Calculated properties

Formula; Space group; System; Functional; Remark; Result; measured
WMo3C4; Pmm2; -; r2SCAN; -; "unit-cell parameter a 2.823 angstrom; b 5.822 angstrom; cell length c 5.042 angstrom; density ρ 10.41 g/cm3; ⟨d_NN⟩ 2.190 angstrom"; -
Ti4ZrV3C4; R3m; -; HSE06; -; near-Fermi-level density of states (DOS, window half-width ≈ 0.4 eV) 0.530 states/eV per atom; -
Cu3Mn; R-3m; -; r2SCAN; not the ground state; theoretical VBM–CBM gap 0.00 eV; -
ScZrTaO6; P42nm; (001) plane strained biaxially by -2.4%; r2SCAN; doubtful: two programs disagree under PBEsol; total energy per atom referenced to zero strain 16.52 meV/atom; -
Zr4ZnGa; I422; -; PBEsol; -; out-of-plane (c-axis) ρλ product 11.86 10⁻¹⁶ Ω m²; -
GeSi3; I-42d; uniaxial strain ε = +1.5% along [100]; PBEsol; without LO-TO splitting; top zone-centre optical mode 488 cm^-1; Si0.75Ge0.25 (diamond-type random alloy, Fd-3m): highest zone-centre phonon = 502 cm⁻¹ (film, 300 K, Raman scattering)
WNi4; I4/mmm; -; MACE-MPA-0 (machine-learned potential); -; cell volume per atom 11.9 Å³/atom; WNi4 (I4/m): volume = 11.67 Å³/atom (diffraction)
Cu2CdSnTe2S2; Fmm2; -; PBEsol; -; cell volume per atom 24.8 Å³/atom; -
wurtzite ZnO; P63mc; -3% biaxial strain in the (10-10) plane; PBEsol; -; cell volume per atom 11.5 Å³/atom; unstrained ZnO (P63mc): volume = 11.90 Å³/atom (298 K, diffraction)
Na2SnGeCl6; R3; -; HSE06+BSE; -; "binding energy E_b of the lowest-energy direct exciton 1.097 eV; lowest bright exciton energy 3.629 eV; refractive index at 589 nm including excitonic effects 2.017"; -
HfZr2Cu; P4/mmm; -; BEEF-vdW; -; cell volume per atom 20.3 Å³/atom; -
B11 TiAu; P4/nmm; uniaxial strain ε = +2.4% along [001]; PBEsol; without LO-TO splitting; top zone-centre optical mode 285 cm^-1; -
TaPt2Cu; I4/mmm; -; HSE06; -; "near-Fermi-level density of states (DOS, window half-width ≈ 0.2 eV) 0.187 states/eV per atom; mean carrier speed at the Fermi energy 3.206 10⁵ m/s"; -
VSe; P63/mmc; +2% strain along [0001], no Poisson relaxation; WC; not the ground state; net magnetic moment μ 1.34 μ_B/atom; -
Al2PAs; P-4m2; -3% equibiaxial strain in (110), other strain components zero; r²SCAN0; -; theoretical direct band gap 2.828 eV; -
Mg4STe3; R3m; -; PBEsol; -; conduction-band effective mass 0.22 m0; -
AgGaCl3Br; P1; uniaxial strain ε = +2% along [100]; HISS; -; theoretical VBM–CBM gap 5.38 eV; -
AgScSO5; C2/c; -; AM05; -; theoretical direct band gap 2.724 eV; -
WCdInF6; P312; -; r2SCAN; doubtful: the cells may be in different spin or electronic states, so their differences needn't come from the stated change; lowest zone-center optical phonon frequency (negative if imaginary) -26.82 cm^-1; -
SnSi7C8; R3m; -; HSE06; -; "theoretical direct band gap 3.215 eV; directionally averaged hole effective mass (harmonic mean) 0.580 m0"; -
SnGeS4; Cmmm; -; LDA; -; theoretical VBM–CBM gap 0.00 eV; -
Ba3SrCl8; Pm-3m; -; r2SCAN; -; conduction-band effective mass 0.66 m0; -
AuLiCuPSe4; I-4; +1.5% strain along [001], no Poisson relaxation; PBEsol; -; theoretical direct band gap 0.331 eV; -
TiIrAgAl6; P4mm; -; PBEsol; -; ΔE_f -0.17 eV/atom; -
VW2N3; R32; -; PBEsol; without LO-TO splitting; top zone-centre optical mode 613 cm^-1; -
BaAg2Ge2; I4/mmm; -; r2SCAN; without LO-TO splitting; top zone-centre optical mode 191 cm^-1; -
Si3C2Ge; I-4m2; (100) plane strained biaxially by +3%; N12; -; cell volume per atom 12.8 Å³/atom; -
CaIr2SiGe; I4mm; (100) plane strained biaxially by +1%; HSE06; -; lowest zone-center optical phonon frequency (negative if imaginary) 124.6 cm^-1; -
Sn3Si2C3; Fmm2; -; TM; -; theoretical VBM–CBM gap 0.00 eV; -
BaNiGa2; R-3m; -; PBEsol; -; ΔE_f -0.41 eV/atom; -
SnSi3Ge6; Cm; sheared by +3.38% between the [010] and [100] axes; GFN1-xTB (tight binding); -; "total energy per atom referenced to zero strain 2.352 meV/atom; tangential stress 0.915 GPa"; -
TaAuNi2; I4/mmm; lattice parameters set to TaRhNi2 values; rMS-RPBEl; -; "near-Fermi-level density of states (DOS, window half-width ≈ 0.2 eV) 0.732 states/eV per atom; mean carrier speed at the Fermi energy 2.667 10⁵ m/s; highest spin magnetic moment among all atomic sites 0.000 Bohr magnetons"; -